When orthorhombic perovskite ScLaO₃ (-0.8% biaxial strain in the (001) plane) is calculated with PBEsol, the energy relative to the unstrained structure is 1.406 meV atom⁻¹ and the average in-plane stress (σxx + σyy)/2 (tensile > 0) is -2.169 GPa.
As measured, unstrained ZnTe (F-43m) has a volume of 28.22 Å³/atom (diffraction). When ZnTe in F-43m (-1.2% uniaxial strain along [001]) is calculated with r2SCAN, the cell volume per atom is 28.4 Å^3/atom.